Computed values

[PBE] Cl2Li5PS4 [Amm2, orthorhombic], uniaxially strained by +0.75% along [010]: hole effective mass mh* harmonically averaged over directions = 1.577 m₀, elastic strain energy = 0.131 meV per atom, tension-positive uniaxial stress = 0.301 GPa
[PBE] Cl6CrMnTl2 [P4/mmm, tetragonal], uniaxially strained by -3% along [100], zero transverse strain: DOS near EF (about ±0.2 eV) = 0.100 states/eV per atom, largest atomic spin magnetic moment = 4.325 Bohr magnetons, elastic strain energy = 5.936 meV per atom, tension-positive uniaxial stress = -2.255 GPa
[MACE-MPA-0 (machine-learned potential)] CdPbSeTe [P3m1, trigonal] (remark: without LO-TO splitting): highest-frequency Γ mode without LO–TO splitting = 140 cm^-1
[PBE+D3(BJ)] Se10SnTa4 [R3m, rhombohedral], biaxially strained by +1.2% in the (0001) plane: average volume per atom = 22 Å³/atom
[HSE06@PBE] ordered GaTe0.5Se0.5 [R3m, rhombohedral], biaxially strained by -2% in the (0001) plane: calculated band gap = 1.1 eV [experiment: GaTe0.5Se0.5 (alloy, monoclinic, C2/m): band gap 1.8 eV (nanostructure, photoluminescence)]
[r2SCAN] ordered Cd0.875Zn0.125Se [P3m1, trigonal], +2.4% shear, axes [11-20] and [0001]: hole effective mass mh* harmonically averaged over directions = 0.283 m₀, elastic strain energy = 0.688 meV per atom, shear stress = 0.321 GPa
[HSE06@PBE] Mg2CdZnO4 [P3m1], +2% biaxial strain in the (11-20) plane, other dimensions held: calculated Eg^dir = 2.333 eV
[HSE06] Sr2TiMnO6 [P4/mmm], at 12 GPa (remark: not the ground state): largest atomic spin magnetic moment = 2.722 Bohr magnetons
[r2SCAN] ordered Ga0.5Al0.5P [P-4m2, tetragonal], under 3 GPa: lattice parameter along the a axis = 3.826 angstrom, c = 5.405 angstrom, density = 3.329 g/cc, mean distance to the closest neighbouring atom = 2.342 angstrom, shortest P–neighbor distance in the first coordination shell = 2.342 angstrom, longest P–neighbour distance in the first coordination sphere = 2.342 angstrom
[PBE] NbV3O8 [Cmmm]: formation energy per atom = -2.4 eV atom⁻¹
[LDA] GeSSe, ultrathin sheet, lattice parameters set to SnSSe values: calculated Eg^dir = 0.452 eV
[PET-OMat-S (machine-learned potential)] Al3Ga2InN6 [P3m1, trigonal], uniaxially strained by -2% along [0001]: elastic strain energy = 4.532 meV per atom, tension-positive uniaxial stress = -5.973 GPa
[vdW-DF-cx] TiNbN2 [C2/m], +1.5% uniaxial strain along [010], other dimensions held: DOS near EF (about ±0.2 eV) = 0.413 states/eV per atom
[optB88-vdW] nickel(II) tungstate [Cmmm, orthorhombic], spin-polarized, FM: magnetic moment = 0.3 Bohr magnetons per atom
[SevenNet-l3i5+D3(BJ) (machine-learned potential)] F3La2Lu2N3 [Pm, monoclinic]: min. optical phonon freq. at Γ (imag. as negative) = 51.46 cm^-1
[LDA] lithium bromide [Pm-3m, cubic]: average ε∞ = 3.861, mean long-wavelength refractive index = 1.965, optical birefringence (extraordinary minus ordinary) = 0.000 [experiment: LiBr (Fm-3m): electronic permittivity 3.2 (from n squared); LiBr (NaCl type, Fm-3m): refractive index 1.784 (at 589 nm, 291 K)]